Simulation summary

Experiment gives YCo4B (P6/mmm) a volume of 12.54 Å³/atom (diffraction). With WC, we obtain for YCo$_{4}$B in No. 191 (ferromagnetic configuration) a mean atomic volume of 11.9 Å^3/atom. Calculations on HgSiN$_{2}$ in No. 156 (biaxial ε$_{∥}$ = +1.2%, (11$\bar{2}$0) plane) with DFT-PBE yield a strain perpendicular to the (11$\bar{2}$0) plane of -0.999 %. Calculations on ZnAl$_{2}$GeO$_{6}$ in No. 187 (external pressure of 4.5 GPa) with r2SCAN+D3(BJ) yield an a-axis length of 3.108 Å, a length of lattice vector c of 11.85 Å, a ρ of 4.821 g cm⁻³, an average nearest-neighbor distance of 1.835 Å, a shortest O–neighbor distance in the first coordination shell of 1.795 Å and a maximum first-shell bond length around oxygen of 1.888 Å. With PBE+D3(BJ), we obtain for perovskite CdCsF₃ a calculated band gap of 3.46 eV. With DFT (LDA), we obtain for CdCuO$_{2}$ in No. 156 (remark: doubtful: it includes the strain energy of another functional's geometry) a formation energy per atom of -0.90 eV per atom. Calculations on Zr$_{2}$Se$_{3}$Te in No. 8 (biaxial ε$_{∥}$ = +1%, (100) plane) with r2SCAN+D3(BJ) yield a mean atomic volume of 27.5 Å^3/atom. As measured, unstrained LaAlO3 (Pm-3m) has a volume of 11.08 Å³/atom (diffraction). Calculations on LaAlO$_{3}$ in No. 74 (biaxial ε$_{∥}$ = -3%, (001) plane) with DFT-PBEsol yield a mean atomic volume of 10.4 Å^3/atom. With MACE-MPA-0 (machine-learned potential), we obtain for an isolated sheet of MoReS$_{4}$ (uniaxially strained by +1% along a shortest lattice vector) (remark: without LO-TO splitting) an ω$_{max}$(Γ) of 438 cm⁻¹. With DFT-PBEsol, we obtain for Cs2SbCl6 in I41/amd (-4.5% biaxial strain in the (100) plane, other dimensions held) an average nearest-neighbor distance of 2.722 Å, a shortest Cs–neighbor distance in the first coordination shell of 3.471 Å and a maximum first-shell bond length around cesium of 3.608 Å. Calculations on Ni2RhAl3 in P4/mmm with PET-OMat-S (machine-learned potential) yield a mean atomic volume of 12.6 Å^3/atom. Calculations on RuPt in No. 187 (external pressure of 2 GPa) with rev-vdW-DF2 yield a mean atomic volume of 14.6 Å^3/atom. As measured, SnS1.25Se0.75 (alloy, P-3m1) has an optical gap of 1.71 eV (300 K, piezoreflectance). With HSE06@PBE, we obtain for Sn$_{4}$S$_{5}$Se$_{3}$ in No. 8 a calculated lowest direct bandgap of 1.300 eV.